Computed values

Calculations on HgBr2 (Cmc2_1, orthorhombic) (at 3 GPa) with HSE06@PBE yield a calculated band gap Eg of 2.59 eV. Measurements on HgBr2 (Cmc21) at ambient pressure find a band gap of 3.3 eV.
With HISS, we obtain for ZrCuLa3S7 (P6_3, hexagonal) ((10-10)-plane biaxial strain: +2.4%) a calculated band gap Eg of 3.20 eV.
Calculations on AlIn4As5 (Cm, monoclinic) (+1.5% biaxial strain parallel to (100), zero out-of-plane strain) with vdW-DF2 yield a calculated band gap Eg of 0.00 eV.
Calculations on In4SnTe7 (P-3m1, trigonal) (constrained to the SnSb4Te7 lattice) with HSE06 yield a calculated band gap Eg of 0.00 eV.